Computed values

r2SCAN meta-GGA gives FeNi in #12 a DOS within ~0.2 eV of EF of 0.788 states/eV per atom, a ⟨vF⟩ of 3.398 10⁵ m/s, a spin polarisation in the vicinity of the Fermi level of -65.92 % and a maximum atom-resolved spin moment of 2.910 μB. Experimentally, FeNi (alloy, Fm-3m) has an ordered moment of 2.6 μB (for Fe, neutron diffuse scattering).
r2SCAN meta-GGA predicts that BaGd in #221 (under biaxial strain of +2% in the (001) plane, other dimensions fixed) (remark: doubtful) has a DOS within ~0.2 eV of EF of 1.136 states/eV per atom and a spin polarisation in the vicinity of the Fermi level of 11.46 %.
revPBE predicts that Ni2PdSn in F-43m (on the lattice of Ni2CuSn) has a DOS within ~0.2 eV of EF of 0.637 states/eV per atom, a ⟨vF⟩ of 5.290 10⁵ m/s and a maximum atom-resolved spin moment of 0.000 μB.
PBE+D3(BJ) predicts that AuLuSn in #216 (under uniaxial strain of +0.8% in the [001] direction) has a DOS within ~0.2 eV of EF of 0.078 states/eV per atom.
DFT (PBEsol) predicts that HfRhGe in P-62m (+3% biaxial strain in the (10-10) plane, other dimensions held) has a DOS within ~0.2 eV of EF of 0.644 states/eV per atom, an E_strained − E_unstrained of 36.21 meV per atom and an average in-plane stress (σxx + σyy)/2 (tensile > 0) of 11.36 GPa.
rev-vdW-DF2 predicts that C2Ge2PbSi3 in #156 (at a pressure of 2 GPa) (remark: doubtful: the k-mesh, or the interpolation on it, may be too coarse) has a DOS within ~0.2 eV of EF of 0.170 states/eV per atom.
WC gives O3PbTa in #221 (at a pressure of 20 GPa) a DOS within ~0.2 eV of EF of 0.393 states/eV per atom.
rev-vdW-DF2 gives CdI2-type Te2Ti (biaxial ε∥ = -2.4%, (0001) plane) a DOS within ~0.2 eV of EF of 0.506 states/eV per atom, a ⟨vF⟩ of 4.537 10⁵ m/s, an E_strained − E_unstrained of 9.642 meV per atom and an average in-plane stress (σxx + σyy)/2 (tensile > 0) of -2.432 GPa.
DFT-LDA gives ordered W0.5Mo0.5Ru3 in #187 a DOS within ~0.2 eV of EF of 0.995 states/eV per atom.
DFT (PBEsol) predicts that PdNiSi2 in P21/m has a DOS within ~0.2 eV of EF of 0.326 states/eV per atom.
r²SCAN+rVV10 gives IrRuSi4Ti2 in #6 a DOS within ~0.2 eV of EF of 0.553 states/eV per atom.
DFT (PBE) predicts that CMo in #216 (fixed TaC cell) has a DOS within ~0.2 eV of EF of 0.726 states/eV per atom.